First-principles data

At the LDA level, a two-dimensional structure of IrCoCl$_6$ (space group #5) (1 layer) shows an electron affinity (EA) of 5.51 eV.
According to PBE, a (10$\bar{1}$0)-oriented ZrTa$_2$N$_3$ surface (space group #189) (4.6 Å film) has a density of states within about 0.2 eV of the Fermi energy of 0.559 states/eV per atom.
At the PBEsol level, Zn$_3$STe$_2$ (space group #156) shows a calculated largest eigenvalue gap in the neighborhood of the Fermi level of 0.389 eV and a calculated energy of the lowest unoccupied state relative to the highest occupied state of 0.389 eV.
According to LAK, PbSnHf$_2$Si$_4$O$_{16}$ (space group #44) (remark: doubtful: it includes the strain energy of another functional's geometry) has an enthalpy of mixing ΔH$_{mix}$ from the Cmm2 end members HfSnSi$_2$O$_8$ and HfPbSi$_2$O$_8$ of 2.670 meV/atom.
According to PBE0@PBE, a N$_\text{O}$ center in AlYLa$_2$O$_6$ (space group #148) (16.7% N) has a calculated largest eigenvalue gap in the neighborhood of the Fermi level of 3.119 eV, a calculated energy of the lowest unoccupied state relative to the highest occupied state of 2.078 eV, a net spin magnetic moment per cell of 1 μB and a largest atomic spin magnetic moment of 0.269 μB.
At the PBE level, a neutral V$_\text{P}$ center (site 1 of 3) in Ga$_2$NP (space group #156) (36-atom cell, from the pure elements) shows a defect formation energy of 1.59 eV.
According to vdW-DF-cx, AgSi$_4$ (space group #69) (remark: doubtful: it includes the strain energy of another functional's geometry) has a formation energy from the elements of 0.31 eV per atom.
At the PBE level, a (0 1 0)-oriented Al$_4$P$_2$AsSb surface (space group #8) (4.1 Å film) shows a calculated minimum direct energy gap of 2.068 eV.
At the r2SCAN level, TaTiSi$_2$ (space group #166) shows a density of states within about 0.4 eV of the Fermi energy of 0.518 states/eV per atom.
According to PBE0, a Si$_\text{N}$ center (next to 1 B) in Ca$_3$BN$_3$ (space group #123) (1 in 12) has a calculated largest eigenvalue gap in the neighborhood of the Fermi level of 2.188 eV and a calculated energy of the lowest unoccupied state relative to the highest occupied state of 0.000 eV.
In the lab, WSSe (P3m1) shows an optical gap of 1.9 eV (film, 1 layer, 0 K, photoluminescence). At the AM05 level, 2H-WSSe shows a calculated band gap of 0.80 eV.
At the r2SCAN level, YLaGeI$_2$ (space group #160) shows a direction-averaged hole mass m$_h$ (harmonic mean) of 0.633 m_e.
According to PBE, the (110) surface of WGe2 (space group I4/mmm) (9.4 Å film) has a density of states within about 0.2 eV of the Fermi energy of 0.643 states/eV per atom.
At the PBE level, a (11$\bar{2}$0)-oriented L11 CuPt surface (space group #166) (9.6 Å film) (remark: doubtful: the k-mesh, or the interpolation on it, may be too coarse) shows a density of states within about 0.2 eV of the Fermi energy of 0.580 states/eV per atom.
At the r2SCAN level, a (1 0 0)-oriented MoTiC surface (space group #119) (6.3 Å film) shows a density of states within about 0.2 eV of the Fermi energy of 0.682 states/eV per atom.
According to SevenNet-0+D3(BJ) (machine-learned potential), ZnMgCl$_4$ (space group #12) has a Voigt–Reuss–Hill shear modulus of 11.66 GPa and an aggregate Young's modulus Y (VRH) of 29.78 GPa.
At the r2SCAN level, a Zr$_\text{W}$ center (site 3 of 4) in MoW$_7$ (space group #12) (1 in 21) shows a lattice parameter a of 10.06 Å, a b lattice parameter of 3.182 Å, a cell parameter along the c axis of 8.995 Å, a ⟨d⟩ from the doped site to its 8 NNs of 2.796 Å and a ΔV/V (per-atom volumes) of 1.080 %.
When YF3 (Pnma) is measured, the volume is 11.96 Å³/atom (diffraction). At the SevenNet-l3i5+D3(BJ) (machine-learned potential) level, YF$_3$ (space group #62) (remark: doubtful: it relaxed to a cell whose proportions differ from the given one's by over 8%) shows a volume per atom of 12.3 Å3/atom.
At the PBEsol level, a neutral H$_\text{i}$ center in NbHf$_2$N$_3$ (space group #71) (30-atom cell, from the pure elements) shows a defect formation energy of 1.48 eV.
According to PBEsol, the (010) surface of MgCdZnO3 (space group Cm) (5.0 Å film) has a calculated band gap of 1.49 eV.
According to PBE, the (101) surface of gamma-TiCu (space group P4/nmm) (8.3 Å film) has an E$_{vac}$ − E$_F$ of 4.27 eV.
According to SevenNet-0 (machine-learned potential), a sheet of Al3BN4 has an average in-plane Young's modulus of the sheet of 119.4 N/m.
According to MACE-MPA-0 (machine-learned potential), Mg$_3$Si$_2$GeN$_3$P$_3$ (space group #157) has a bulk modulus of 98 GPa.
According to PBEsol, a sheet of WS2 has an ionisation energy of 5.73 eV.